crystal	symmetry	case	functional	remark	result	experiment
intermetallic HfZrCoNi	Amm2, orthorhombic	+2% biaxial strain parallel to (001), zero out-of-plane strain	r2SCAN	-	density of states within about 0.2 eV of the Fermi level 0.824 states/eV per atom; mean Fermi velocity 2.947 10⁵ m/s; energy relative to the unstrained cell 12.31 meV/atom; mean in-plane stress, positive in tension 5.842 GPa	-
DyRuAsO	P4/nmm, tetragonal	in the LaRuAsO lattice	r2SCAN	-	density of states within about 0.2 eV of the Fermi level 1.491 states/eV per atom; spin polarisation near the Fermi level -75.68 %; largest spin moment on one atom 4.651 μB	DyRuAsO (Pmmn): ordered moment = 7.6 μB (for Dy, give or take 0.1, at 1.5 K, by neutron diffraction, on a polycrystal)
ScGeSbTe4	R3m, rhombohedral	-	rVV10	-	density of states within about 0.2 eV of the Fermi level 0.094 states/eV per atom	-
intermetallic CaCu2Al3	P6/mmm, hexagonal	-	HISS	-	density of states within about 0.2 eV of the Fermi level 0.228 states/eV per atom	-
Y2BiO2 (yttrium bismuth oxide)	I4/mmm, tetragonal	(100) in-plane biaxial strain of -1.2%	WC	-	density of states within about 0.2 eV of the Fermi level 0.123 states/eV per atom	-
Ru3Pd3Ge2Si	P-6, hexagonal	-	r2SCAN+SOC	-	density of states within about 0.2 eV of the Fermi level 0.938 states/eV per atom	-
NbCoNiAl	F-43m	at 1.5 GPa	HSE06	-	density of states within about 0.2 eV of the Fermi level 0.397 states/eV per atom; spin polarisation near the Fermi level -4.07 %; largest spin moment on one atom 1.799 μB	-
Fe3Cu3Sb2As	P-6, hexagonal	-	PBEsol	not the ground state	density of states within about 0.2 eV of the Fermi level 0.655 states/eV per atom; spin polarisation near the Fermi level -36.14 %; elastic constant C11 113.8 GPa; elastic constant C12 106.2 GPa; elastic constant C13 70.84 GPa; elastic constant C33 152.6 GPa	-
Cd5S2Se3	R-3m, rhombohedral	-	PBEsol	-	density of states within about 0.2 eV of the Fermi level 0.195 states/eV per atom	-
W2MoSi2C5	P3m1, trigonal	-	PBEsol	-	density of states within about 0.2 eV of the Fermi level 0.402 states/eV per atom	-
Hf3BC3	P4/mmm, tetragonal	-	PBEsol	-	density of states within about 0.2 eV of the Fermi level 0.186 states/eV per atom	-
L12 Ag3In	-	applied [001]–[110] shear of +2.25%	LDA	-	density of states within about 0.2 eV of the Fermi level 0.284 states/eV per atom; mean Fermi velocity 12.45 10⁵ m/s; shear stress 0.572 GPa	-
ScRuGa	Imma	-	PBEsol	-	density of states within about 0.2 eV of the Fermi level 0.696 states/eV per atom; shear modulus (Hill average) 62.23 GPa; Young's modulus (Hill average) 164.1 GPa; Drude plasma energy (mean over directions) 3.769 eV; resistivity times mean free path, ρλ (mean over directions) 14.07 10⁻¹⁶ Ω m²; Poisson's ratio (Hill average) 0.319	-
intermetallic MgZrAuAg	F-43m, cubic	-	HISS+SOC	-	density of states within about 0.2 eV of the Fermi level 0.380 states/eV per atom; mean Fermi velocity 5.484 10⁵ m/s	-
MgYCu2Si2 (magnesium yttrium copper silicide)	P-3m1, trigonal	-	LDA	-	density of states within about 0.2 eV of the Fermi level 0.348 states/eV per atom	-
PdPtNi2GeSi	P4mm	-2.4% uniaxial strain along [110], other dimensions held	r2SCAN	-	density of states within about 0.2 eV of the Fermi level 0.165 states/eV per atom; energy relative to the unstrained cell 8.014 meV/atom; uniaxial stress, positive in tension -8.518 GPa	-